First-principles data

Compound & Space group & System & Theory & Remark & Result & experiment \\
\hline
ScPd2In & Fm-3m & on the lattice of ScAg2In & PBE & - & θ$_D$^el 231.3 K & - \\
Cs$_4$PbCl$_6$ & R$\bar{3}$c & - & PBE & - & atomic volume 40 Å3/atom & - \\
ZnPb$_2$SnO$_5$ & P3m1 & biaxially strained by +1.6% in the (0001) plane & rev-vdW-DF2 & - & calculated E$_{gap}$ 0.0 eV & - \\
KO$_3$Cl & Pnma & sheared by +2.25% between the [001] and [100] axes & PBE & doubtful & average electron effective mass 3.53 mₑ & - \\
HfZrO$_4$ & Pmmn & biaxially strained by -0.8% in the (001) plane & PBE & - & average electron effective mass 1.01 mₑ & - \\
purple gold (AuAl$_2$) & - & uniaxial [111] strain of -1% & PBEsol & - & atomic volume 18 Å3/atom & unstrained AuAl2 (Fm-3m): volume = 18.00 Å³/atom (diffraction) \\
V$_2$Sn$_2$S$_7$Se & P3m1 & uniaxial [11$\bar{2}$0] strain of -1% & PBE+D3(BJ) & - & cell parameter a 3.494 Å; length of lattice vector c 22.68 Å; density 4.479 g/cm³; mean nearest-neighbor separation 2.473 Å; shortest bond length from Sn to its first coordination sphere 2.531 Å; longest Sn–X distance (X = first-shell neighbor) 2.541 Å & - \\
cubic BaZrO3 & Pm-3m & started as Amm2 & PBE & - & energy per atom referenced to the Pm$\bar{3}$m structure 0.00 meV/atom & - \\
CoPt$_2$Ni & Cmmm & - & EAM (force field) & - & softest optical mode frequency at q = 0 (negative if unstable) 45.31 cm^-1 & - \\
Ge3Si3N8 & P-6 & -2% biaxial strain in the (0001) plane & PBEsol & - & calculated E$_{gap}$ 3.4 eV & - \\
W3VS8 & Pmm2 & - & PET-OMat-S (machine-learned potential) & doubtful: it includes the strain energy of another functional's geometry & formation enthalpy -0.8 eV/atom & - \\
BaLi$_2$S$_2$ & P$\bar{3}$m1 & - & PBEsol & - & formation enthalpy -1.6 eV/atom & - \\
Bi$_4$O$_4$TeSe & Cmmm & uniaxial [010] strain of +2% & MS2 & - & calculated minimum direct band gap 0.874 eV & - \\
Mn2GaAl & Pmmm & spins alternating (001) planes & LDA & doubtful: it includes the strain energy of another functional's geometry & total energy relative to the ferromagnetically initialized calculation 210.5 meV per Mn atom & - \\
hexagonal NiSe & P63/mmc & +2% biaxial strain in the (11-20) plane & vdW-DF-cx & - & density of states within about 0.2 eV of the Fermi energy 0.664 states/eV per atom; E$_{strained}$ − E$_{unstrained}$ 4.425 meV/atom; average in-plane normal stress (+ tensile, − compressive) 2.429 GPa & - \\
TaYCl8 & P2 & - & HSE03 & - & calculated minimum direct band gap 2.922 eV & - \\